{"formula": "LiO6SbU", "sg": "R3", "xc": "r2SCAN", "energy of formation [eV per atom]": -2.42}
{"formula": "rubidium sodium lead selenide (RbNaPb2Se3)", "sg": "P1", "xc": "r²SCAN+rVV10", "energy of formation [eV per atom]": -0.88}
{"formula": "lithium barium cadmium telluride (Li4BaCdTe4)", "sg": "I-4m2", "xc": "PBEsol", "energy of formation [eV per atom]": -1.00}
{"formula": "C15 Mn2Zr", "case": "non-spin-polarized", "xc": "PBE", "energy of formation [eV per atom]": -0.15, "measured": "Mn2Zr (P63/mmc): formation enthalpy = -74.1 kJ/mol, or -0.256 eV/atom (powder, high-temperature direct synthesis calorimetry)"}
{"formula": "FNa2O5TaTi", "sg": "Pc", "xc": "r2SCAN", "energy of formation [eV per atom]": -3.02}
{"formula": "YOsC", "sg": "P42/mmc", "xc": "PBE", "energy of formation [eV per atom]": -0.20}
{"formula": "Cu2LiPS4", "sg": "Pc", "xc": "r2SCAN", "energy of formation [eV per atom]": -0.60}
{"formula": "InO(OH)", "sg": "Pmn21", "xc": "r2SCAN", "energy of formation [eV per atom]": -1.58}